Calculated properties

[HSE06@PBE] MgCdTe2 [P3m1]: calculated band gap = 1.95 eV
[DFT (PBE)] BaTaO3 [Pm-3m]: calculated band gap = 0.00 eV
[PBE0@PBE] K2Si2O5 (dipotassium disilicate) [I4_1/a]: calculated band gap = 6.97 eV
[PBE0@PBE] Ge3Si3N8 [R3], (0001) in-plane biaxial strain of +2.25%: calculated band gap = 4.39 eV
[vdW-DF-cx] WMn [Cmmm], strained +1.12% in shear between [100] and [001]: calculated band gap = 0.00 eV
[GW (G0W0@PBE)] rhombohedral LaAlO3 [R-3c]: calculated band gap = 5.81 eV [experiment: band gap 5.6 eV (perovskite)]
[HSE06@PBE] SrPbZrHfO6 [I-4]: calculated band gap = 4.75 eV
[PBE+D3(BJ)] Re2SSe3 [P3m1]: calculated band gap = 0.00 eV
[DFT-LDA] ZnCuSi2 [Pmn2_1], lattice fixed to that of CoCuSi2: calculated band gap = 0.00 eV
[optB88-vdW] Ga2SeS [P-6m2], +1% uniaxial strain along [1-100]: calculated band gap = 0.95 eV
[DFT (PBE)] BaCaZr2O6 [Imm2]: calculated band gap = 3.67 eV
[B3LYP] Cu2InGaO4 [P2/m]: calculated band gap = 2.61 eV
[DFT (PBE)] Ge3Si [C2/m], (001) in-plane biaxial strain of -1%: calculated band gap = 0.00 eV
[DFT (PBEsol)] Pb3S2Se [I4/mmm], uniaxial [001] strain of +1%: calculated band gap = 0.17 eV
[HSE06@PBE] Ca2PbHf3O9 [P4/mmm]: calculated band gap = 4.21 eV
[LDA+SOC] fluorite-type tin(IV) oxide [Fm-3m] (remark: doubtful: the gap is so narrow that the bands may be crossed or inverted): calculated band gap = 0.05 eV [experiment: SnO2 (rutile, P42/mnm): band gap 3.8 eV (powder, UV-vis-NIR diffuse reflectance)]
[TPSS] CuNiO2 [P-4m2]: calculated band gap = 0.00 eV [experiment: CuNiO2 (phase not stated): band gap 2.4 eV (sol-gel film on p-Si)]
[PBE0@PBE] CsRbMg2Cl6 [P-6m2]: calculated band gap = 7.08 eV
[DFT-LDA] Ga2In2AsSb3 [Pm], (100) in-plane biaxial strain of -1%: calculated band gap = 0.00 eV
[DFT (PBEsol)] NbVO4 [Pmn2_1], uniaxial [010] strain of +2.25%: calculated band gap = 0.00 eV
[DFT-LDA] CsSc3Au2Te6 [C2/m], +1.5% [010] uniaxial strain, lateral dimensions fixed: calculated band gap = 0.00 eV
[HSE06 hybrid DFT] Ga2Al5As5Sb2 [R3m]: calculated band gap = 0.88 eV
[DFT (PBE)] beta-gallium sesquioxide, strained +1.12% in shear between [001] and [010]: calculated band gap = 2.19 eV [experiment: unstrained Ga2O3 (C2/m): band gap 4.8 eV]
[DFT (PBE)] AuBi4 [P4/nbm]: calculated band gap = 0.00 eV
[PBE+D3(BJ)] rhombohedral tungsten(IV) sulfide, uniaxial [11-20] strain of -0.8%: calculated band gap = 0.92 eV [experiment: unstrained WS2 (3R, R3m): optical gap 2.07 eV]
[PBE0@PBE] beta-trigermanium tetranitride [P6_3/m]: calculated band gap = 3.88 eV
[r2SCAN+rVV10] simple cubic elemental antimony, external pressure of 1.5 GPa: calculated band gap = 0.00 eV [experiment: Sb (amorphous) at ambient pressure: band gap 0.1 eV]
[r2SCAN meta-GGA] InGaAlSb3 [Imm2], strained +1.5% in shear between [010] and [100]: calculated band gap = 0.59 eV
[DFT (PBEsol)] GaIn2N3 [P3m1], lattice fixed to that of GaSc2N3: calculated band gap = 0.29 eV
[DFT (PBE)] HfZr2Nb2C2N3 [Imm2]: calculated band gap = 0.00 eV
[HSE06@PBE] BiCl3 (bismuth(III) chloride), two-dimensional crystal, in-plane strain: -1.2%, biaxial: calculated band gap = 4.40 eV
[r2SCAN meta-GGA] β-disodium disulfide [P6_3/mmc]: calculated band gap = 1.65 eV